compound & space group & functional & remark & result & measured \\
\hline
magnesium molybdenum nitride Mg3MoN4 & Pmn21 & r²SCAN+rVV10 & - & lattice thermal conductivity along a at 300 K by the Boltzmann equation in r2SCAN 41.63 W/(m K); lattice thermal conductivity along b at 300 K by the Boltzmann equation in r2SCAN 33.54 W/(m K); lattice thermal conductivity along c at 300 K by the Boltzmann equation in r2SCAN 43.67 W/(m K); free path beyond which half of the heat is carried at 300 K by the Boltzmann equation in r2SCAN 144.4 nm; mean lattice thermal conductivity with one isotope of each element at 300 K by the Boltzmann equation in r2SCAN 42.78 W/(m K); share of the heat-carrying phonons' scattering that is by four-phonon collisions at 300 K by the Boltzmann equation in r2SCAN 2.4 % & - \\
barium tantalum oxide Ba3Ta2O7 & I4/mmm & DFT-r2SCAN & without scattering by electrons; metallic, and in good metals electrons carry most of the heat; the lattice part leaves out scattering by electrons, so may be too high & lattice thermal conductivity along a at 300 K by the Boltzmann equation in r2SCAN 9.34 W/(m K); lattice thermal conductivity along b at 300 K by the Boltzmann equation in r2SCAN 9.34 W/(m K); lattice thermal conductivity along c at 300 K by the Boltzmann equation in r2SCAN 3.82 W/(m K); mean lattice thermal conductivity with one isotope of each element at 300 K by the Boltzmann equation in r2SCAN 7.53 W/(m K); lattice thermal conductivity in its best direction at 300 K by the Boltzmann equation in r2SCAN 9.34 W/(m K) & - \\
barium magnesium oxide BaMgO2 & P3121 & DFT-r2SCAN & - & lattice thermal conductivity along a at 300 K by the Boltzmann equation in r2SCAN 4.19 W/(m K); lattice thermal conductivity along b at 300 K by the Boltzmann equation in r2SCAN 4.19 W/(m K); lattice thermal conductivity along c at 300 K by the Boltzmann equation in r2SCAN 4.40 W/(m K); free path beyond which half of the heat is carried at 300 K by the Boltzmann equation in r2SCAN 68.4 nm; mean lattice thermal conductivity with one isotope of each element at 300 K by the Boltzmann equation in r2SCAN 4.28 W/(m K); share of the heat-carrying phonons' scattering that is by four-phonon collisions at 300 K by the Boltzmann equation in r2SCAN 7.1 % & - \\
HgZnSi2P4 & I-4 & DFT-r2SCAN & - & lattice thermal conductivity along a at 300 K by the Boltzmann equation in r2SCAN 8.84 W/(m K); lattice thermal conductivity along b at 300 K by the Boltzmann equation in r2SCAN 8.84 W/(m K); lattice thermal conductivity along c at 300 K by the Boltzmann equation in r2SCAN 7.92 W/(m K); free path beyond which half of the heat is carried at 300 K by the Boltzmann equation in r2SCAN 489.6 nm; mean lattice thermal conductivity with one isotope of each element at 300 K by the Boltzmann equation in r2SCAN 8.72 W/(m K); share of the heat-carrying phonons' scattering that is by four-phonon collisions at 300 K by the Boltzmann equation in r2SCAN 15.0 % & - \\
magnesium hafnium oxide MgHfO3 & R3c & DFT-r2SCAN & - & lattice thermal conductivity along a at 300 K by the Boltzmann equation in r2SCAN 11.34 W/(m K); lattice thermal conductivity along b at 300 K by the Boltzmann equation in r2SCAN 11.34 W/(m K); lattice thermal conductivity along c at 300 K by the Boltzmann equation in r2SCAN 13.55 W/(m K); free path beyond which half of the heat is carried at 300 K by the Boltzmann equation in r2SCAN 71.6 nm; mean lattice thermal conductivity with one isotope of each element at 300 K by the Boltzmann equation in r2SCAN 12.17 W/(m K); share of the heat-carrying phonons' scattering that is by four-phonon collisions at 300 K by the Boltzmann equation in r2SCAN 3.9 % & - \\
CdSbAs & C2 & r²SCAN+rVV10 & - & lattice thermal conductivity along a at 300 K by the Boltzmann equation in r2SCAN 3.23 W/(m K); lattice thermal conductivity along b at 300 K by the Boltzmann equation in r2SCAN 1.70 W/(m K); lattice thermal conductivity along c at 300 K by the Boltzmann equation in r2SCAN 2.08 W/(m K); free path beyond which half of the heat is carried at 300 K by the Boltzmann equation in r2SCAN 44.9 nm; mean lattice thermal conductivity with one isotope of each element at 300 K by the Boltzmann equation in r2SCAN 2.23 W/(m K); share of the heat-carrying phonons' scattering that is by four-phonon collisions at 300 K by the Boltzmann equation in r2SCAN 12.0 % & - \\
chalcopyrite AgAlSe2 & - & DFT-r2SCAN & - & lattice thermal conductivity along a at 300 K by the Boltzmann equation in r2SCAN 0.90 W/(m K); lattice thermal conductivity along b at 300 K by the Boltzmann equation in r2SCAN 0.90 W/(m K); lattice thermal conductivity along c at 300 K by the Boltzmann equation in r2SCAN 0.72 W/(m K); free path beyond which half of the heat is carried at 300 K by the Boltzmann equation in r2SCAN 9.0 nm; mean lattice thermal conductivity with one isotope of each element at 300 K by the Boltzmann equation in r2SCAN 0.84 W/(m K); share of the heat-carrying phonons' scattering that is by four-phonon collisions at 300 K by the Boltzmann equation in r2SCAN 36.0 % & - \\
copper gallium tin sulfide CuGaSnS4 & I-4 & DFT-r2SCAN & - & lattice thermal conductivity along a at 300 K by the Boltzmann equation in r2SCAN 8.95 W/(m K); lattice thermal conductivity along b at 300 K by the Boltzmann equation in r2SCAN 8.95 W/(m K); lattice thermal conductivity along c at 300 K by the Boltzmann equation in r2SCAN 12.00 W/(m K); free path beyond which half of the heat is carried at 300 K by the Boltzmann equation in r2SCAN 146.8 nm; mean lattice thermal conductivity with one isotope of each element at 300 K by the Boltzmann equation in r2SCAN 10.20 W/(m K); share of the heat-carrying phonons' scattering that is by four-phonon collisions at 300 K by the Boltzmann equation in r2SCAN 16.8 % & - \\
calcite-type ScBO3 & - & DFT-r2SCAN & - & lattice thermal conductivity along a at 300 K by the Boltzmann equation in r2SCAN 18.33 W/(m K); lattice thermal conductivity along b at 300 K by the Boltzmann equation in r2SCAN 18.33 W/(m K); lattice thermal conductivity along c at 300 K by the Boltzmann equation in r2SCAN 17.15 W/(m K); free path beyond which half of the heat is carried at 300 K by the Boltzmann equation in r2SCAN 32.9 nm; mean lattice thermal conductivity with one isotope of each element at 300 K by the Boltzmann equation in r2SCAN 18.13 W/(m K); share of the heat-carrying phonons' scattering that is by four-phonon collisions at 300 K by the Boltzmann equation in r2SCAN 4.7 % & thermal conductivity = 23 W/(m K) (along c, 300 K, absolute steady-state longitudinal heat flow) \\
Ge3P4 & P-43m & DFT-r2SCAN & - & lattice thermal conductivity along a at 300 K by the Boltzmann equation in r2SCAN 24.62 W/(m K); lattice thermal conductivity along b at 300 K by the Boltzmann equation in r2SCAN 24.62 W/(m K); lattice thermal conductivity along c at 300 K by the Boltzmann equation in r2SCAN 24.62 W/(m K); free path beyond which half of the heat is carried at 300 K by the Boltzmann equation in r2SCAN 102.7 nm; mean lattice thermal conductivity with one isotope of each element at 300 K by the Boltzmann equation in r2SCAN 29.89 W/(m K); share of the heat-carrying phonons' scattering that is by four-phonon collisions at 300 K by the Boltzmann equation in r2SCAN 6.9 % & - \\
ZrCuSiAs-type LaZnAsO & - & DFT-r2SCAN & - & lattice thermal conductivity along a at 300 K by the Boltzmann equation in r2SCAN 7.67 W/(m K); lattice thermal conductivity along b at 300 K by the Boltzmann equation in r2SCAN 7.67 W/(m K); lattice thermal conductivity along c at 300 K by the Boltzmann equation in r2SCAN 3.16 W/(m K); free path beyond which half of the heat is carried at 300 K by the Boltzmann equation in r2SCAN 22.1 nm; mean lattice thermal conductivity with one isotope of each element at 300 K by the Boltzmann equation in r2SCAN 6.22 W/(m K); share of the heat-carrying phonons' scattering that is by four-phonon collisions at 300 K by the Boltzmann equation in r2SCAN 6.8 % & - \\
Ca2GeO4 & Pnma & DFT-r2SCAN & - & lattice thermal conductivity along a at 300 K by the Boltzmann equation in r2SCAN 5.14 W/(m K); lattice thermal conductivity along b at 300 K by the Boltzmann equation in r2SCAN 7.97 W/(m K); lattice thermal conductivity along c at 300 K by the Boltzmann equation in r2SCAN 8.07 W/(m K); free path beyond which half of the heat is carried at 300 K by the Boltzmann equation in r2SCAN 48.4 nm; mean lattice thermal conductivity with one isotope of each element at 300 K by the Boltzmann equation in r2SCAN 7.18 W/(m K); share of the heat-carrying phonons' scattering that is by four-phonon collisions at 300 K by the Boltzmann equation in r2SCAN 3.2 % & Ca2GeO4 (cunyite, Pnma): thermal conductivity = 0.03 W/(cm K) (298 K, Cr4+-doped laser crystal) \\
CdGa4O7 & C2/c & DFT-r2SCAN & - & lattice thermal conductivity along a at 300 K by the Boltzmann equation in r2SCAN 4.78 W/(m K); lattice thermal conductivity along b at 300 K by the Boltzmann equation in r2SCAN 4.26 W/(m K); lattice thermal conductivity along c at 300 K by the Boltzmann equation in r2SCAN 6.67 W/(m K); free path beyond which half of the heat is carried at 300 K by the Boltzmann equation in r2SCAN 39.4 nm; mean lattice thermal conductivity with one isotope of each element at 300 K by the Boltzmann equation in r2SCAN 5.37 W/(m K); share of the heat-carrying phonons' scattering that is by four-phonon collisions at 300 K by the Boltzmann equation in r2SCAN 11.4 % & - \\
Cu2Al2SeS3 & C2 & DFT-r2SCAN & - & lattice thermal conductivity along a at 300 K by the Boltzmann equation in r2SCAN 6.26 W/(m K); lattice thermal conductivity along b at 300 K by the Boltzmann equation in r2SCAN 5.47 W/(m K); lattice thermal conductivity along c at 300 K by the Boltzmann equation in r2SCAN 6.64 W/(m K); free path beyond which half of the heat is carried at 300 K by the Boltzmann equation in r2SCAN 197.8 nm; mean lattice thermal conductivity with one isotope of each element at 300 K by the Boltzmann equation in r2SCAN 6.19 W/(m K); share of the heat-carrying phonons' scattering that is by four-phonon collisions at 300 K by the Boltzmann equation in r2SCAN 11.4 % & - \\
Ga2SbP & I-42d & r²SCAN+rVV10 & - & lattice thermal conductivity along a at 300 K by the Boltzmann equation in r2SCAN 28.51 W/(m K); lattice thermal conductivity along b at 300 K by the Boltzmann equation in r2SCAN 28.51 W/(m K); lattice thermal conductivity along c at 300 K by the Boltzmann equation in r2SCAN 25.21 W/(m K); free path beyond which half of the heat is carried at 300 K by the Boltzmann equation in r2SCAN 285.6 nm; mean lattice thermal conductivity with one isotope of each element at 300 K by the Boltzmann equation in r2SCAN 28.51 W/(m K); share of the heat-carrying phonons' scattering that is by four-phonon collisions at 300 K by the Boltzmann equation in r2SCAN 13.7 % & - \\
rubidium antimonide RbSb & P212121 & DFT-r2SCAN & - & lattice thermal conductivity along a at 300 K by the Boltzmann equation in r2SCAN 0.45 W/(m K); lattice thermal conductivity along b at 300 K by the Boltzmann equation in r2SCAN 0.23 W/(m K); lattice thermal conductivity along c at 300 K by the Boltzmann equation in r2SCAN 0.28 W/(m K); free path beyond which half of the heat is carried at 300 K by the Boltzmann equation in r2SCAN 5.8 nm; mean lattice thermal conductivity with one isotope of each element at 300 K by the Boltzmann equation in r2SCAN 0.32 W/(m K); share of the heat-carrying phonons' scattering that is by four-phonon collisions at 300 K by the Boltzmann equation in r2SCAN 15.8 % & - \\
Mg4Te3S & P-4m2 & r²SCAN+rVV10 & - & lattice thermal conductivity along a at 300 K by the Boltzmann equation in r2SCAN 8.76 W/(m K); lattice thermal conductivity along b at 300 K by the Boltzmann equation in r2SCAN 8.76 W/(m K); lattice thermal conductivity along c at 300 K by the Boltzmann equation in r2SCAN 6.17 W/(m K); free path beyond which half of the heat is carried at 300 K by the Boltzmann equation in r2SCAN 78.2 nm; mean lattice thermal conductivity with one isotope of each element at 300 K by the Boltzmann equation in r2SCAN 8.21 W/(m K); share of the heat-carrying phonons' scattering that is by four-phonon collisions at 300 K by the Boltzmann equation in r2SCAN 14.4 % & - \\
Mg2TaN3 & Cmc21 & DFT-r2SCAN & - & lattice thermal conductivity along a at 300 K by the Boltzmann equation in r2SCAN 31.40 W/(m K); lattice thermal conductivity along b at 300 K by the Boltzmann equation in r2SCAN 32.27 W/(m K); lattice thermal conductivity along c at 300 K by the Boltzmann equation in r2SCAN 37.53 W/(m K); free path beyond which half of the heat is carried at 300 K by the Boltzmann equation in r2SCAN 184.2 nm; mean lattice thermal conductivity with one isotope of each element at 300 K by the Boltzmann equation in r2SCAN 34.46 W/(m K); share of the heat-carrying phonons' scattering that is by four-phonon collisions at 300 K by the Boltzmann equation in r2SCAN 2.2 % & - \\
MgZn2P2 & P-3m1 & r²SCAN+rVV10 & - & lattice thermal conductivity along a at 300 K by the Boltzmann equation in r2SCAN 4.34 W/(m K); lattice thermal conductivity along b at 300 K by the Boltzmann equation in r2SCAN 4.34 W/(m K); lattice thermal conductivity along c at 300 K by the Boltzmann equation in r2SCAN 3.07 W/(m K); free path beyond which half of the heat is carried at 300 K by the Boltzmann equation in r2SCAN 22.4 nm; mean lattice thermal conductivity with one isotope of each element at 300 K by the Boltzmann equation in r2SCAN 3.98 W/(m K); share of the heat-carrying phonons' scattering that is by four-phonon collisions at 300 K by the Boltzmann equation in r2SCAN 10.4 % & - \\
ferroelectric LiNbO3 & - & DFT-r2SCAN & - & lattice thermal conductivity along a at 300 K by the Boltzmann equation in r2SCAN 4.08 W/(m K); lattice thermal conductivity along b at 300 K by the Boltzmann equation in r2SCAN 4.08 W/(m K); lattice thermal conductivity along c at 300 K by the Boltzmann equation in r2SCAN 5.53 W/(m K); free path beyond which half of the heat is carried at 300 K by the Boltzmann equation in r2SCAN 13.9 nm; mean lattice thermal conductivity with one isotope of each element at 300 K by the Boltzmann equation in r2SCAN 4.57 W/(m K); share of the heat-carrying phonons' scattering that is by four-phonon collisions at 300 K by the Boltzmann equation in r2SCAN 8.0 % & thermal conductivity = 4.5 W/(m K) (single crystal, in the basal plane, 300 K), thermal conductivity = 4.4 W/(m K) (single crystal, along c, 300 K) \\
mercury zinc telluride Hg2ZnTe3 & Cc & DFT-r2SCAN & - & lattice thermal conductivity along a at 300 K by the Boltzmann equation in r2SCAN 0.79 W/(m K); lattice thermal conductivity along b at 300 K by the Boltzmann equation in r2SCAN 0.61 W/(m K); lattice thermal conductivity along c at 300 K by the Boltzmann equation in r2SCAN 0.77 W/(m K); free path beyond which half of the heat is carried at 300 K by the Boltzmann equation in r2SCAN 68.4 nm; mean lattice thermal conductivity with one isotope of each element at 300 K by the Boltzmann equation in r2SCAN 0.73 W/(m K); share of the heat-carrying phonons' scattering that is by four-phonon collisions at 300 K by the Boltzmann equation in r2SCAN 31.8 % & - \\
Na2PdSe2 & Cmc21 & r²SCAN+rVV10 & - & lattice thermal conductivity along a at 300 K by the Boltzmann equation in r2SCAN 3.79 W/(m K); lattice thermal conductivity along b at 300 K by the Boltzmann equation in r2SCAN 0.95 W/(m K); lattice thermal conductivity along c at 300 K by the Boltzmann equation in r2SCAN 0.77 W/(m K); free path beyond which half of the heat is carried at 300 K by the Boltzmann equation in r2SCAN 10.6 nm; mean lattice thermal conductivity with one isotope of each element at 300 K by the Boltzmann equation in r2SCAN 1.85 W/(m K); share of the heat-carrying phonons' scattering that is by four-phonon collisions at 300 K by the Boltzmann equation in r2SCAN 14.0 % & - \\
Mg2TeSe & R3m & r²SCAN+rVV10 & - & lattice thermal conductivity along a at 300 K by the Boltzmann equation in r2SCAN 13.02 W/(m K); lattice thermal conductivity along b at 300 K by the Boltzmann equation in r2SCAN 13.02 W/(m K); lattice thermal conductivity along c at 300 K by the Boltzmann equation in r2SCAN 10.32 W/(m K); free path beyond which half of the heat is carried at 300 K by the Boltzmann equation in r2SCAN 81.5 nm; mean lattice thermal conductivity with one isotope of each element at 300 K by the Boltzmann equation in r2SCAN 12.83 W/(m K); share of the heat-carrying phonons' scattering that is by four-phonon collisions at 300 K by the Boltzmann equation in r2SCAN 16.3 % & - \\
magnesium cadmium sulfide Mg2CdS3 & Cc & r²SCAN+rVV10 & - & lattice thermal conductivity along a at 300 K by the Boltzmann equation in r2SCAN 7.81 W/(m K); lattice thermal conductivity along b at 300 K by the Boltzmann equation in r2SCAN 6.67 W/(m K); lattice thermal conductivity along c at 300 K by the Boltzmann equation in r2SCAN 8.16 W/(m K); free path beyond which half of the heat is carried at 300 K by the Boltzmann equation in r2SCAN 160.0 nm; mean lattice thermal conductivity with one isotope of each element at 300 K by the Boltzmann equation in r2SCAN 7.61 W/(m K); share of the heat-carrying phonons' scattering that is by four-phonon collisions at 300 K by the Boltzmann equation in r2SCAN 11.8 % & - \\